Q: What does DFT-r2SCAN give for the (11-20) surface of MgSnF6 in R-3 (5.3 Å film)?
A: The CBM depth below vacuum is 4.29 eV.

Task: estimate the DFT-r2SCAN result for Ge3 Se3 Sn1 Te1(112̄0) in R3m (10.1 Å film).
Answer: CBM depth below vacuum 4.08 eV

Task: estimate the DFT-r2SCAN result for As1 Na1 S2 in C2/c.
Answer: calculated E_gap 1.54 eV
In the lab, As1 Na1 S2 (P21/c) shows a band gap of 2.23 eV.

Task: estimate the DFT-HSE06 result for Fe2 O3 in R3̄c.
Answer: N(E) within ~0.4 eV of EF 0.000 states/eV per atom and maximum site-projected spin moment 0.934 μB
Experimentally, Fe2 O3 (α, corundum, R-3c) has an ordered moment of 5 μB (for Fe, approximate, neutron diffraction).

Task: estimate the DFT-r2SCAN result for the (001) surface of Rb2CoO3 in Cmce (13.0 Å film) (remark: not the ground state; doubtful: the cells may be in different spin or electronic states, so their differences needn't come from the stated change).
Answer: ionization energy 3.29 eV

Q: What does rev-vdW-DF2 give for an ultrathin sheet of At2 Br1 in C2 (1 layer)?
A: The ionization energy is 5.93 eV.

Q: What does r2SCAN+rVV10 give for Co6 Ru1 in R3̄?
A: The calculated E_gap is 0.00 eV.

Q: What does DFT-r2SCAN give for a platinum atom occupying a nickel lattice site (Pt_Ni) in Co2 Ga2 Ir1 Mn2 Ni1 in P4̄m2 (1 in 4)?
A: The N(E) within ~0.4 eV of EF is 0.430 states/eV per atom, the spin polarisation of the electronic states near the Fermi level is 26.91 %, the net spin magnetization integrated over the cell is 37.71 μB and the maximum site-projected spin moment is 3.463 μB.

Q: What does DFT-r2SCAN give for D024 TiPt₃?
A: The atomic volume is 15.1 Å^3/atom.
As measured, TiPt3 (P-3m1) has a volume of 14.61 Å³/atom (diffraction).

Task: estimate the DFT-r2SCAN result for a neutral aluminum vacancy (V_Al) (site 7 of 7) in Al13 Mg3 in Amm2 (32-atom cell).
Answer: mean outward displacement of first-shell atoms from the defect site -0.021 Å and largest host-atom relaxation distance 0.145 Å

Task: estimate the SCAN+rVV10 result for Hf1 Se7 Te3 Zr4 in P3m1 (remark: doubtful: the average over energy may be far from the value at the Fermi level itself, and can even change the other way).
Answer: N(E) within ~0.4 eV of EF 0.210 states/eV per atom

Q: What does DFT-r2SCAN give for a neutral Al vacancy (2-fold site) in CoAl3 in P42/mnm (32-atom cell)?
A: The mean outward displacement of first-shell atoms from the defect site is 0.140 Å and the largest host-atom relaxation distance is 0.214 Å.

Q: What does DFT-r2SCAN give for the (110) surface of Co4Pt3Pd2Ni in P4/mmm (3.8 Å film)?
A: The total magnetic moment per atom is 1.15 μB/atom.

Task: estimate the PET-OMat-S (machine-learned potential) result for a rhodium atom occupying a silicon lattice site (Rh_Si) in C2 N4 Si1 in Pn3̄m (1 in 8).
Answer: substitution energy E_sub 7.18 eV

Q: What does DFT-r2SCAN give for the (101) surface of Ti4CoGe3 in I4/mcm (11.0 Å film)?
A: The N(E) within ~0.2 eV of EF is 0.876 states/eV per atom.

Task: estimate the HSE06+D3(BJ) result for a sheet of OsO2Cl2 in I4/mmm (2 layers) (remark: doubtful).
Answer: total magnetic moment per atom 0.23 μB/atom

Q: What does DFT-r2SCAN give for a gallium atom occupying an indium lattice site (Ga_In) in Al6 In1 Sb7 in R3m (1 in 4)?
A: The substitution energy E_sub is -0.11 eV.

Q: What does DFT-HSE06 give for S4 Se3 Zn7 in R3?
A: The cell parameter a is 10.37 Å and the length of lattice vector c is 9.600 Å.

Q: What does DFT-r2SCAN give for a silicon atom occupying an antimony lattice site (Si_Sb) (7-fold site) in Ba2 Sb4 Sn2 Sr1 in C2/m (1 in 16)?
A: The N(E) within ~0.4 eV of EF is 0.238 states/eV per atom.

Task: estimate the EAM (force field) result for Fe12 Pd3 Pt1 in Im3̄m.
Answer: atomic volume 12.5 Å^3/atom

Q: What does DFT-r2SCAN give for Rb2 S6 Tb3 Tl1 in C2/m?
A: The atomic volume is 27.2 Å^3/atom.

Q: What does DFT-PBEsol give for a rhenium atom occupying a magnesium lattice site (Re_Mg) in α-Mg₂C₃ (6.25% Re) (remark: doubtful)?
A: The net spin magnetization integrated over the cell is 0.100 μB and the maximum site-projected spin moment is 0.028 μB.

Task: estimate the DFT-PBEsol result for a thin (100)-oriented layer of Te2 Y1 (about 11 Å thick, with S for the outermost Te).
Answer: electron work function 5.72 eV

Task: estimate the DFT-r2SCAN result for a gallium atom occupying an indium lattice site (Ga_In) in In3 Ti5 in P6₃/mcm (1 in 12).
Answer: N(E) within ~0.4 eV of EF 1.071 states/eV per atom